* 1T-SiTe2, Au(Si) defect, 5.56% Au doping: rVV10 electronic DOS in a window of about ±0.4 eV centered on the Fermi energy 0.498 states/eV per atom
* KNaSmNbO5 [P4/nmm], neutral Na vacancy, 36-atom cell: r²SCAN total spin moment ms of the cell 19 μB, max. atomic spin moment ms 4.747 μB
* BaEuH2Cl2 [Imma, #74]: LDA+U net spin moment 1.2 μB per atom
* La2Ir2Pt2P3 [I-4m2, #119], (100) facet, 6.1 Å thin film: HSE06 WF 4.1 eV
* TaNbCo2P2 [Pmn21]: SevenNet-l3i5 (machine-learned potential) incompressibility 239 GPa
* SrAuAg2 [R3m, #160]: PET-OMat-S (machine-learned potential) E_f -0.4 eV per atom
* LuPd2Si2 [I4/mmm, #139]: optB88-vdW electronic DOS in a window of about ±0.4 eV centered on the Fermi energy 0.484 states/eV per atom
* Sn2SiGeN4 [Cm]: evGW0@r2SCAN computed E_gap 1.3 eV
* TiS2 [P63mc]: rVV10 E_f -1.4 eV per atom; vs experiment: TiS2 (P-3m1): formation enthalpy -407 kJ/mol (powder, thermochemical tables of Kubaschewski et al.)
* InAl6P4As3 [R3m, #160], Si(P) defect (site 3 of 4), 1 in every 12 substituted: PBEsol+D3 (remark: doubtful: it includes the strain energy of another functional's geometry) substitutional energy 2.2 eV
* CdHg5S2Te4 [P3m1, #156], Se(Te) defect (site 3 of 4), 1 in every 12 substituted: LDA (remark: doubtful: it includes the strain energy of another functional's geometry) substitutional energy -0.4 eV
* antiperovskite Ba3SnO [Pm-3m]: AM05 mean atomic volume 32 A^3/atom; vs experiment: volume 32.34 Å³/atom (diffraction)
* Al5As3Sb2 [R3m, #160], (11-20) facet, 4.1 Å thin film: PBEsol computed lowest direct bandgap 1.820 eV
* Cd4HgS3Te2 [Cm, #8], As(Te) defect (next to 2 Cd and 2 Hg), 1 in every 6 substituted: r²SCAN computed max. energy gap near EF 0.441 eV, computed gap between the highest occupied and lowest unoccupied levels 0.000 eV
* CaLaIrZn [C2, #5]: HSE06 electronic DOS in a window of about ±0.4 eV centered on the Fermi energy 0.530 states/eV per atom
* Rh8Al [I4/mmm, #139], (110) facet, 11.3 Å thin film: PET-OMAD-S (machine-learned potential) E_surf 2.5 J/m2
* Hf3P [Cmcm, #63]: HSE06 electronic DOS in a window of about ±0.2 eV centered on the Fermi energy 0.390 states/eV per atom
* ZrNi2Sn [P63/mmc], (10-10) surface, 11.0 Å film: HSEsol computed E_gap 0.0 eV; vs experiment: bulk ZrNi2Sn (Heusler, Fm-3m): band gap 0 eV (a metal, no gap)
* CaCu2Al [R-3m, #166]: PBEsol C13 20.04 GPa, C33 80.22 GPa, C44 18.37 GPa, VRH Poisson's ratio 0.262, polycrystalline longitudinal sound velocity 5.002 km s⁻¹, polycrystalline transverse sound velocity 2.843 km s⁻¹
* ScInN2 [C2/c, #15], C(N) defect (next to 3 In and 3 Sc), 1 in every 16 substituted: HSEsol computed max. energy gap near EF 1.506 eV, computed gap between the highest occupied and lowest unoccupied levels 0.000 eV, max. atomic spin moment ms 0.273 μB
* HfVSn2O8 [Immm]: HSE06 polycrystalline transverse sound velocity 3.882 km s⁻¹, elastic Debye temperature θD 570.0 K
* CaPdMnGe2 [I-4m2, #119], (100) facet, 6.2 Å thin film: r2SCAN+rVV10 electronic DOS in a window of about ±0.2 eV centered on the Fermi energy 0.447 states/eV per atom, spin polarization P close to the Fermi level 26.66 %, max. atomic spin moment ms 3.981 μB
* CdGa2SnO6 [C2/c, #15]: LDA (remark: doubtful: it includes the strain energy of another functional's geometry) E_f -1.8 eV per atom
* SrY3Pd4 [Cm, #8]: r²SCAN E_f -0.8 eV per atom